Simulation summary

| formula | symmetry | method | remark | result | lab value |
|---|---|---|---|---|---|
| ZnBe2Cl6 | I-42d | DFT-PBE | - | net magnetization 0.00 μB per atom | - |
| YMn6Ge2 | I4/mmm | r²SCAN+rVV10 | - | volume 16.5 A^3/atom | - |
| Cs2UBr6 | I4/mmm | r²SCAN+rVV10 | the magnetic order is undecided | net magnetization 0.00 μB per atom | - |
| Cs3Sn2I2Cl5 | I4/mmm | DFT-HSE06 | - | computed direct band gap 1.90 eV; density 3.69 g/cc; decomposition energy ΔE_d (compound minus competing phases) 10 meV/atom | - |
| Ag5SbS4Cl2 | Amm2 | r²SCAN+rVV10 | - | net magnetization 0.00 μB per atom | - |
| CsCd2PBr2 | P-4m2 | DFT-r2SCAN | - | net magnetization 0.00 μB per atom | - |
| K2NaCuO2 | P4_2/mnm | DFT-PBE | - | computed direct band gap 1.23 eV | - |
| SrTa4O11 | P6_322 | DFT-HSE06 | - | net magnetization 0.00 μB per atom | - |
| SrBr2 | Pnma | r²SCAN+rVV10 | - | net magnetization 0.00 μB per atom | - |
| wulfenite (PbMoO4) | - | HSEsol | - | enthalpy of formation -1.80 eV/atom | formation enthalpy -1051.9 kJ/mol (wulfenite, 298.15 K) |
| xenotime-type ScAsO4 | - | DFT-r2SCAN | - | enthalpy of formation -2.47 eV/atom | - |
| NeSrTa2O6 | P4/mmm | DFT-r2SCAN | - | r2SCAN electronic dielectric constant 4.76 | - |
| CuInGeS4 | Imma | r²SCAN+rVV10 | - | density 4.68 g/cc; decomposition energy ΔE_d (compound minus competing phases) 59 meV/atom; E_coh 3.79 eV/atom | CuInGeS4 (tetragonal): density 4.02 g/cm³ (directly measured density) |
| TiTaN3 | Pnma | DFT-r2SCAN | - | volume 9.5 A^3/atom | - |
| LaCrTeO6 | P-31c | r²SCAN+U | - | largest site-resolved magnetic moment 2.43 Bohr magnetons; volume magnetization μ_0M 0.00 T; FM stabilisation energy against the most favourable competing order -5 meV per magnetic atom | - |
| TlAgSe | Pnma | vdW-DF-cx | - | volume 23.7 A^3/atom | volume 25.11 Å³/atom (diffraction) |